Q: What does DFT-LDA give for TaIr2Cu (space group Immm)?
A: The theoretical VBM–CBM gap is 0.00 eV.

Task: estimate the DD-RSH-CAM result for K₂RbBiF₆ (space group R3, No. 146).
Answer: theoretical VBM–CBM gap 9.40 eV

Q: What does rSCAN give for In₄NAs₂Sb (space group I4̄2m, No. 121) (at 0.5 GPa)?
A: The theoretical VBM–CBM gap is 0.00 eV.

Task: estimate the HSE06 hybrid DFT result for La₃YS₆ (space group P3m1, No. 156) ((112̄0) in-plane biaxial strain of -1.5%).
Answer: theoretical VBM–CBM gap 2.98 eV

Task: estimate the PBEsol+DMFT result for Sr2MnZnO2Te2 (space group Cm).
Answer: theoretical VBM–CBM gap 2.02 eV

Q: What does vdW-DF-cx give for Hf₂Nb₃N₄ (space group P3̄m1, No. 164)?
A: The theoretical VBM–CBM gap is 0.00 eV.

Q: What does DFT (PBEsol) give for Ta2ZrC3 (space group P4/nmm)?
A: The theoretical VBM–CBM gap is 0.00 eV.

Experiment gives unstrained CdTe (sphalerite, F-43m) a band gap of 1.5 eV (at Γ).
Task: estimate the LC-ωPBE result for zinc-blende CdTe (space group F-43m) (+2% biaxial strain in the (111) plane, other dimensions held).
Answer: theoretical VBM–CBM gap 5.80 eV

Task: estimate the vdW-DF result for In₆GaAs₃Sb₄ (space group Cm, No. 8).
Answer: theoretical VBM–CBM gap 0.00 eV

Q: What does r2SCAN+SOC give for Tl3BiSe4 (space group I4/mmm)?
A: The theoretical VBM–CBM gap is 0.00 eV.

Measurements on SrCuSeF (P4/nmm) find a band gap of 2.8 eV (film, UV-vis-NIR optical transmission).
Task: estimate the HISS result for SrCuSeF (space group P4/nmm) (-1% uniaxial strain along [110]).
Answer: theoretical VBM–CBM gap 2.96 eV

Task: estimate the HSE06 hybrid DFT result for PdCuSi₂ (space group P4/mmm, No. 123).
Answer: theoretical VBM–CBM gap 0.00 eV

Task: estimate the HSE12 result for ordered GaAs₀.₄Sb₀.₆ (space group R3̄m, No. 166).
Answer: theoretical VBM–CBM gap 0.00 eV

Q: What does SCAN give for Ba2TlNbO6 (space group Fm-3m)?
A: The theoretical VBM–CBM gap is 2.66 eV.

Q: What does HSE06 hybrid DFT give for NaGaGeSe4 (space group I-4)?
A: The theoretical VBM–CBM gap is 2.99 eV.

Task: estimate the r2SCAN-L result for half-Heusler TiCoSb (-3% [110] uniaxial strain).
Answer: theoretical VBM–CBM gap 0.94 eV

Task: estimate the N12-SX result for Zn₆S₂Te₃Se (space group P1, No. 1).
Answer: theoretical VBM–CBM gap 2.28 eV

In the lab, unstrained Nb3Si (Pm-3n) shows a band gap of 0 eV (a metal, no gap).
Q: What does DFT (PBEsol) give for Cr3Si-type Nb₃Si (-0.5% [110] uniaxial strain)?
A: The theoretical VBM–CBM gap is 0.00 eV.

Q: What does optB86b-vdW give for HfZrSe₂Te₂ (space group Cm, No. 8)?
A: The theoretical VBM–CBM gap is 0.00 eV.

Q: What does HSE06 hybrid DFT give for CaGeF6 (space group R-3) (on the lattice of SrGeF6) (remark: doubtful)?
A: The theoretical VBM–CBM gap is 8.36 eV.

Task: estimate the r2SCAN+rVV10 result for LaNi₂Ga (space group P6₃/mmc, No. 194).
Answer: theoretical VBM–CBM gap 0.00 eV

Task: estimate the GW (G₀W₀@HSE06) result for NaRhTe₂ (space group R3̄m, No. 166).
Answer: theoretical VBM–CBM gap 1.27 eV

Task: estimate the SOGGA11-X result for MgV₂S₆ (space group C2/m, No. 12) ((001) in-plane biaxial strain of +3%).
Answer: theoretical VBM–CBM gap 3.18 eV

Task: estimate the HSE06 hybrid DFT result for Ga3BP4 (space group Amm2).
Answer: theoretical VBM–CBM gap 1.63 eV